Experiment gives PbTe (Fm-3m) at ambient pressure a C11 of 107.95 GPa (single crystal, 303.2 K), a C12 of 7.64 GPa (single crystal, 303.2 K), a C44 of 14.04 GPa (single crystal, 200 K) and a Poisson's ratio of 0.256 (isotropic average of measured elastic constants). Experiment gives PbTe (cubic, Fm-3m) at ambient pressure a shear modulus of 22 GPa (polycrystal, 293 K, isotropic average from single-crystal data). Experiment gives PbTe (rock salt, Fm-3m) at ambient pressure a Young's modulus of 54.1 GPa (ultrasonic sound velocity). Within PET-OMAD-S (machine-learned potential), rocksalt PbTe (space group Fm3̄m, cubic) (pressure: 2 GPa) is found to have a G_H of 21.26 GPa, a polycrystalline Young's modulus (Hill) of 56.19 GPa, a C11 of 142.7 GPa, a C12 of 7.33 GPa, a C44 of 7.16 GPa and a VRH Poisson's ratio of 0.321.
In the lab, CdS (P63mc) shows a shear modulus of 15 GPa, a Young's modulus of 42 GPa, a Poisson's ratio of 0.364 (isotropic average of measured elastic constants) and a longitudinal speed of sound of 4.5 km/s (300 K). Within DFT (PBEsol), hexagonal CdS (space group P6₃/mmc, hexagonal) is found to have a G_H of 15.97 GPa, a polycrystalline Young's modulus (Hill) of 45.02 GPa, an energy relative to zinc blende of 128.1 meV atom⁻¹, a VRH Poisson's ratio of 0.409 and a polycrystalline longitudinal elastic wave velocity v_l of 4.174 km/s.
tetragonal LiTlSe₂ (space group I4̄2d, tetragonal) was studied in DFT (PBEsol), where its G_H equals 11.29 GPa, its polycrystalline Young's modulus (Hill) equals 30.16 GPa, its C11 equals 36.71 GPa, its C12 equals 24.97 GPa and its C13 equals 27.24 GPa.
cubic RuOs₃Si₄ (space group Im3̄m, cubic) was studied in PET-OMAD-S (machine-learned potential), where its G_H equals 128.5 GPa, its polycrystalline Young's modulus (Hill) equals 333.6 GPa, its highest Gamma-point phonon wavenumber of the calculated cell equals 321.7 cm^-1, its OsSi–RuSi mixing energy (Pm3̄m endmembers as reference) equals 1.335 meV atom⁻¹, its VRH Poisson's ratio equals 0.298 and its polycrystalline longitudinal elastic wave velocity v_l equals 5.875 km/s.
O3-type NaCoO₂ was studied in DFT-LDA, where its G_H equals 101.9 GPa, its polycrystalline Young's modulus (Hill) equals 254.8 GPa, its C11 equals 366.6 GPa, its C12 equals 107.2 GPa and its C13 equals 91.75 GPa.
As measured, ZnS (F-43m) has a shear modulus of 31.2 GPa (β), a Young's modulus of 75 GPa (zincblende), a C11 of 106.7 GPa (zincblende), a C12 of 67 GPa (cubic) and a C44 of 46.3 GPa (zinc blende). Within DFT (PBEsol), zincblende ZnS is found to have a G_H of 34.95 GPa, a polycrystalline Young's modulus (Hill) of 91.39 GPa, a C11 of 107.2 GPa, a C12 of 64.95 GPa and a C44 of 48.98 GPa.
NaTl-type LiZn was studied in PET-OMAD-S (machine-learned potential), where its G_H equals 27.67 GPa, its polycrystalline Young's modulus (Hill) equals 69.45 GPa, its C11 equals 63.04 GPa, its C12 equals 39.35 GPa, its C44 equals 48.25 GPa and its VRH Poisson's ratio equals 0.255.
ZnAlInSe4 (space group I-4) was studied in PET-OMAD-S (machine-learned potential), where its G_H equals 21.32 GPa, its polycrystalline Young's modulus (Hill) equals 53.44 GPa, its C11 equals 54.16 GPa, its C12 equals 31.81 GPa, its C13 equals 25.07 GPa and its C33 equals 53.13 GPa.
Measurements on MgB2 (P6/mmm) find a shear modulus of 115.6 GPa (polycrystal, 295 K, resonant ultrasound spectroscopy) and a Young's modulus of 273.5 GPa (ceramic, resonant ultrasound spectroscopy). hexagonal MgB₂ was studied in PET-OMAD-S (machine-learned potential), where its G_H equals 121.8 GPa, its polycrystalline Young's modulus (Hill) equals 288.7 GPa, its C11 equals 442.8 GPa, its C12 equals 77.44 GPa, its C13 equals 16.31 GPa and its C33 equals 305.4 GPa.
trigonal TaVN (space group P3m1, trigonal) was studied in PET-MAD-S 1.6 (machine-learned potential), where its G_H equals 88.71 GPa, its polycrystalline Young's modulus (Hill) equals 237.2 GPa, its C11 equals 406.4 GPa, its C12 equals 124.3 GPa, its C13 equals 182.7 GPa and its C33 equals 399.6 GPa.
When unstrained GaSb (F-43m) is measured, the shear modulus is 34.2 GPa (isotropic average of measured elastic constants), the Poisson's ratio is 0.248 (isotropic average of measured elastic constants), the longitudinal speed of sound is 4.26 km/s (298 K) and the transverse speed of sound is 2.52 km/s. When unstrained GaSb (sphalerite, F-43m) is measured, the Young's modulus is 76 GPa. Within DFT (PBEsol), GaSb ((110) biaxial strain, ε = -0.75%) is found to have a G_H of 31.37 GPa, a polycrystalline Young's modulus (Hill) of 79.06 GPa, a strain energy per atom of 1.269 meV atom⁻¹, a VRH Poisson's ratio of 0.260, a polycrystalline longitudinal elastic wave velocity v_l of 4.138 km/s and a v_t (polycrystal) of 2.357 km/s.
Within PET-OMAD-S (machine-learned potential), rhombohedral KLuS₂ (space group R3̄m, rhombohedral) is found to have a G_H of 19.27 GPa, a polycrystalline Young's modulus (Hill) of 50.32 GPa, a C11 of 68.02 GPa, a C12 of 35.24 GPa, a C13 of 28.72 GPa and a C33 of 67.67 GPa.
Within PET-OMat-S (machine-learned potential), tetragonal CdZn₂S₂Se (space group I4̄m2, tetragonal) is found to have a G_H of 25.80 GPa, a polycrystalline Young's modulus (Hill) of 67.44 GPa, a C11 of 99.18 GPa, a C12 of 26.63 GPa, a C13 of 48.00 GPa and a C33 of 81.45 GPa.
Within DFT (PBEsol), delafossite CuGaO2 (space group R-3m) (at 15 GPa) is found to have a G_H of 59.37 GPa, a polycrystalline Young's modulus (Hill) of 164.0 GPa, a C11 of 320.0 GPa, a C12 of 131.3 GPa and a C13 of 160.0 GPa.
Experimentally, SnO2 (P42/mnm) has a shear modulus of 101 GPa (single crystal, Voigt-Reuss-Hill average of ultrasonic elastic constants), a Young's modulus of 263 GPa (298 K), a C11 of 261.7 GPa (single crystal), a C12 of 177 GPa (single crystal, ultrasonic pulse superposition), a C13 of 155.5 GPa (cassiterite (rutile structure), 298 K) and a C33 of 449.6 GPa (single crystal). rutile SnO2 (space group P42/mnm) was studied in PET-OMAD-S (machine-learned potential), where its G_H equals 47.88 GPa, its polycrystalline Young's modulus (Hill) equals 132.1 GPa, its C11 equals 187.1 GPa, its C12 equals 185.5 GPa, its C13 equals 136.5 GPa and its C33 equals 387.4 GPa.
tetragonal ordered Rb₀.₅K₀.₅H (space group P4/mmm, tetragonal) was studied in DFT (PBEsol), where its G_H equals 9.98 GPa, its polycrystalline Young's modulus (Hill) equals 24.03 GPa, its highest Gamma-point phonon wavenumber of the calculated cell equals 636.1 cm^-1, its KH–RbH mixing energy (Fm3̄m endmembers as reference) equals 8.123 meV atom⁻¹, its VRH Poisson's ratio equals 0.205 and its polycrystalline longitudinal elastic wave velocity v_l equals 3.513 km/s.
tetragonal TiMoC (space group I4₁md, tetragonal) was studied in PET-OMat-S (machine-learned potential), where its G_H equals 52.93 GPa, its polycrystalline Young's modulus (Hill) equals 145.8 GPa, its C11 equals 408.5 GPa, its C12 equals 134.8 GPa, its C13 equals 121.0 GPa and its C33 equals 256.9 GPa.
tetragonal IrPtNiAl₃ (space group P4mm, tetragonal) was studied in PET-OMat-S (machine-learned potential), where its G_H equals 68.38 GPa, its polycrystalline Young's modulus (Hill) equals 182.8 GPa, its C11 equals 259.8 GPa, its C12 equals 142.2 GPa, its C13 equals 165.5 GPa and its C33 equals 214.7 GPa.
Within PET-OMAD-S (machine-learned potential), tetragonal Ga₂AlP₂Sb (space group I4̄m2, tetragonal) is found to have a G_H of 35.64 GPa, a polycrystalline Young's modulus (Hill) of 90.95 GPa, a C11 of 121.3 GPa, a C12 of 30.92 GPa, a C13 of 51.38 GPa and a C33 of 99.29 GPa.
Within DFT (PBEsol), B1 SrTe is found to have a G_H of 21.80 GPa, a polycrystalline Young's modulus (Hill) of 54.36 GPa, a C11 of 86.49 GPa, a C12 of 10.38 GPa, a C44 of 14.75 GPa and a highest Gamma-point phonon wavenumber of the calculated cell of 128.2 cm^-1.
Within DFT (PBEsol), trigonal HfSiC₂ (space group P3m1, trigonal) (ε_[11̄00] = -2.4%, uniaxial) is found to have a G_H of 57.52 GPa, a polycrystalline Young's modulus (Hill) of 155.7 GPa, a strain energy per atom of 5.156 meV atom⁻¹, a uniaxial stress (tension positive) of -5.075 GPa and a VRH Poisson's ratio of 0.353.
rorisite (CaFCl) (space group P4/nmm) was studied in PET-OMAD-S (machine-learned potential), where its G_H equals 29.81 GPa, its polycrystalline Young's modulus (Hill) equals 76.37 GPa, its C11 equals 107.9 GPa, its C12 equals 34.28 GPa, its C13 equals 45.47 GPa and its C33 equals 66.38 GPa.
Within PET-OMAD-S (machine-learned potential), rhombohedral PbGeSeTe (space group R3m, rhombohedral) is found to have a G_H of 22.72 GPa, a polycrystalline Young's modulus (Hill) of 57.44 GPa, a C11 of 75.66 GPa, a C12 of 23.51 GPa, a C13 of 28.15 GPa and a C33 of 56.14 GPa.
rhombohedral Cu₂InScO₄ (space group R3̄m, rhombohedral) was studied in PET-OMat-S+D3(BJ) (machine-learned potential), where its G_H equals 38.82 GPa, its polycrystalline Young's modulus (Hill) equals 106.2 GPa, its C11 equals 186.9 GPa, its C12 equals 71.06 GPa, its C13 equals 101.3 GPa and its C33 equals 347.7 GPa.
Within PET-OMAD-S (machine-learned potential), inverse perovskite Ba3PbO (space group Pm-3m) is found to have a G_H of 23.95 GPa, a polycrystalline Young's modulus (Hill) of 59.40 GPa, a C11 of 67.19 GPa, a C12 of 23.62 GPa, a C44 of 25.50 GPa and a VRH Poisson's ratio of 0.240.
Measurements on unstrained BeO (P63mc) find a shear modulus of 161.8 GPa (polycrystal, 298 K) and a C12 of 125 GPa (from X-ray data). Measurements on unstrained BeO (bromellite, P63mc) find a C11 of 470 GPa (298 K). Measurements on unstrained BeO (hexagonal, P63mc) find a C13 of 88.48 GPa (single crystal, 298 K). Measurements on unstrained BeO (wurtzite, P63mc) find a Young's modulus of 350 GPa (ceramic). Within DFT (PBEsol), α-BeO ((0001) biaxial strain, ε = -1%) is found to have a G_H of 157.5 GPa, a polycrystalline Young's modulus (Hill) of 385.5 GPa, a C11 of 464.9 GPa, a C12 of 144.2 GPa and a C13 of 94.67 GPa.
In experiments on Sr (Fm-3m), the shear modulus is 6.03 GPa (α (A1), 298 K), the Young's modulus is 15.7 GPa (α (A1), 298 K), the C11 is 17 GPa (from measured phonon spectra), the C12 is 9.9 GPa (single crystal, 298 K), the C44 is 9.9 GPa (from measured phonon spectra) and the Poisson's ratio is 0.28 (fcc, polycrystal, derived from measured elastic moduli). Within SevenNet-l3i5 (machine-learned potential), alpha-Sr is found to have a G_H of 6.76 GPa, a polycrystalline Young's modulus (Hill) of 16.56 GPa, a C11 of 14.24 GPa, a C12 of 7.95 GPa, a C44 of 11.21 GPa and a VRH Poisson's ratio of 0.225.
tetragonal YLuP₂O₈ (space group I4̄m2, tetragonal) was studied in PET-OMAD-S (machine-learned potential), where its G_H equals 70.88 GPa, its polycrystalline Young's modulus (Hill) equals 181.3 GPa, its highest Gamma-point phonon wavenumber of the calculated cell equals 1025 cm^-1, its LuPO₄–YPO₄ mixing energy (I41/amd endmembers as reference) equals 2.185 meV atom⁻¹, its VRH Poisson's ratio equals 0.279 and its polycrystalline longitudinal elastic wave velocity v_l equals 6.589 km/s.
trigonal NbMoCN (space group P3m1, trigonal) was studied in SevenNet-0 (machine-learned potential), where its G_H equals 108.7 GPa, its polycrystalline Young's modulus (Hill) equals 294.4 GPa, its C11 equals 444.6 GPa, its C12 equals 244.7 GPa, its C13 equals 257.4 GPa and its C33 equals 677.7 GPa.
monoclinic B₄P₃N (space group Cm, monoclinic) was studied in PET-OMAD-S (machine-learned potential), where its G_H equals 144.7 GPa, its polycrystalline Young's modulus (Hill) equals 345.9 GPa, its highest Gamma-point phonon wavenumber of the calculated cell equals 890.5 cm^-1, its BN–BP mixing energy (P63mc endmembers as reference) equals 340.0 meV atom⁻¹, its VRH Poisson's ratio equals 0.195 and its H_V (empirical estimate) equals 21.85 GPa.
InAlP2 (space group P-4m2) (-0.8% uniaxial strain along [110]) was studied in DFT (PBEsol), where its G_H equals 38.12 GPa, its polycrystalline Young's modulus (Hill) equals 98.19 GPa, its strain energy per atom equals 0.315 meV atom⁻¹, its uniaxial stress (tension positive) equals -0.544 GPa and its VRH Poisson's ratio equals 0.288.
BaSn (space group Cmcm) was studied in PET-OMAD-S (machine-learned potential), where its G_H equals 11.86 GPa, its polycrystalline Young's modulus (Hill) equals 30.94 GPa, its VRH Poisson's ratio equals 0.305, its polycrystalline longitudinal elastic wave velocity v_l equals 2.754 km/s, its v_t (polycrystal) equals 1.459 km/s and its elastic-constant Debye temperature T_D equals 144.2 K.